Simulation summary

According to DFT (PBE), YAl2InN4 in Cmmm (remark: doubtful) has a hole mass (harmonic mean over directions) of 0.592 m_e.
According to RPBE+D3, rocksalt rubidium fluoride in Fm3̄m, cubic (remark: without LO-TO splitting) has a highest zone-center phonon frequency of 138 cm-1. Experimentally, it has a highest zone-centre phonon of 156 cm⁻¹ (far-infrared reflection).
At the LAK level, HfTaNb₂N₄ in P3m1, trigonal (remark: doubtful: it includes the strain energy of another functional's geometry) shows a formation energy of -1.29 eV/atom.
At the DFT (PBE) level, Hf₂S (dihafnium sulfide) in P6₃/mmc, hexagonal shows a volume of 19.5 Å³/atom.
According to DFT (PBEsol), MgCd5Se5Te in Cm has a volume of 28.8 Å³/atom.
According to MACE-MPA-0 (machine-learned potential), Ga₃Al₂N₂As₃ in R3m, rhombohedral has a lowest optical phonon at the zone centre (negative if imaginary) of 42.95 cm⁻¹.
According to DFT-LDA, Ga₆NP₅ in C222, orthorhombic has a mean electron effective mass of 0.09 m_e.
At the vdW-DF-cx level, Ru in P63/mmc shows a lowest optical phonon at the zone centre (negative if imaginary) of 110.2 cm⁻¹.